Simulation summary

- Ti6TaAlC4 (P-6m2): r²SCAN+D3(BJ)-ATM+SOC density of states within about 0.4 eV of the Fermi energy 0.453 states/eV per atom
- InGa4P3As2 (R3m), under uniaxial strain of +1.5% in the [11-20] direction: HSE06 lowest q = 0 optical phonon frequency ν_opt (minus sign if imaginary) 45.83 cm^-1
- Sc2GeTe4 (R-3m): MN12-SX calculated E_gap 0.00 eV
- YNiHgGe2 (I-4m2), biaxially strained by +2.25% in the (001) plane, cell otherwise fixed: MACE-MPA-0 (machine-learned potential) energy relative to the unstrained structure 10.26 meV per atom, average in-plane stress (σ_xx + σ_yy)/2 (tensile > 0) 3.529 GPa
- hafnium(IV) silicate (I41/amd), biaxial ε_∥ = +1%, (100) plane: r2SCAN mean atomic volume 10.9 A^3/atom; vs experiment: unstrained HfSiO4 (I41/amd): volume = 10.73 Å³/atom (diffraction)
- Sn2Ge2SSe3 (R3m): PBEsol (remark: doubtful: it relaxed to a cell whose proportions differ from the given one's by over 8%) enthalpy of formation -0.34 eV per atom
- HgPb2ZnTe4 (C2/m): PBEsol enthalpy of formation -0.21 eV per atom
- Li2MgSnS4 (P2/m): PET-OMat-S (machine-learned potential) enthalpy of formation -1.02 eV per atom
- Ca3AuN (Pm-3m): optB88-vdW density of states within about 0.2 eV of the Fermi energy 0.519 states/eV per atom
- Zn2GaAl (C2/m), at a pressure of 12 GPa: HSE06 calculated E_gap 0.00 eV
- Ag4S3O3 (P1): r2SCAN maximum first-shell bond length around silver 2.348 Å
- Ag3Cd2BiO6 (C2/m): r2SCAN minimum first-shell coordination distance d_min of Bi 2.122 Å, maximum first-shell bond length around bismuth 2.124 Å